Computed values

GaIn2Zr3 (P4/mmm), -0.75% uniaxial strain along [100] by r2SCAN => volume 20.8 Å³ per atom
BSiTi3 (Cmcm), at 4 GPa by PBEsol => volume 13.5 Å³ per atom
CaSnTe2 (P4/mmm) by PET-MAD-S 1.6 (machine-learned potential) => volume 32.4 Å³ per atom
Al2O3 (P6_3/mmc) by LDA+U => volume 8.9 Å³ per atom [measured: Al2O3 (R-3c): volume 8.49 Å³/atom (298 K, diffraction)]
FeIrSi2Y (I-4m2), +1% biaxial strain in the (001) plane by HISS+SOC => volume 15.6 Å³ per atom
Zr2Nb3CrN6 (P3m1), spins ferromagnetic by r2SCAN => volume 10.9 Å³ per atom
Au6InSr2 (Fm-3m), at 1.5 GPa by PBEsol => volume 22.7 Å³ per atom
413 MAX phase AlN3Ti4, +2% biaxial strain in the (10-10) plane by optPBE-vdW => volume 11.8 Å³ per atom [measured: unstrained AlN3Ti4 (P63/mmc): volume 11.33 Å³/atom (diffraction)]
LiTe2Yb (R-3m) by PBEsol => volume 26.7 Å³ per atom
Ag2Cl6KRb (P-1), at 2 GPa by PBEsol => volume 24.7 Å³ per atom
C8H20Cu2I2N4S4 (P-1) by rVV10 => volume 12.2 Å³ per atom [measured: volume 12.75 Å³/atom (296 K, diffraction)]
La12Zn3Al (P4/mmm) by PBEsol => volume 28.6 Å³ per atom
HfO6Pb2Ti (Fm-3m) by LDA => volume 12.6 Å³ per atom
AuScSn (P6_3/mmc) by OFR2 => volume 20.4 Å³ per atom [measured: AuScSn (F-43m): volume 22.04 Å³/atom (diffraction)]
MnNi5Cu6 (Immm) by r2SCAN (remark: doubtful) => volume 11.2 Å³ per atom
FeO6Sr2Ta (Fm-3m) by r2SCAN => volume 12.6 Å³ per atom [measured: FeO6Sr2Ta (P21/c): volume 12.57 Å³/atom (diffraction)]
Co4FeIn5 (P4/mmm) by PBEsol => volume 14.7 Å³ per atom
GdS2Tl (R-3m) by PBEsol => volume 25.5 Å³ per atom
CoMo5Ti2 (Pmmm) by HSE06 => volume 15.0 Å³ per atom
AlPd6Sb (P4/mmm) by PET-OMAD-S (machine-learned potential) => volume 15.0 Å³ per atom
CN4Nb5 (R-3m), at 20 GPa by PBEsol => volume 10.1 Å³ per atom
In2GaN3 (P-4m2) by HSE06 => volume 14.0 Å³ per atom
CuGa3Ge2Sc3 (P-62m) by r2SCAN => volume 17.2 Å³ per atom
Pt2Se10Sn2Ti (P3m1) by rev-vdW-DF2 => volume 23.1 Å³ per atom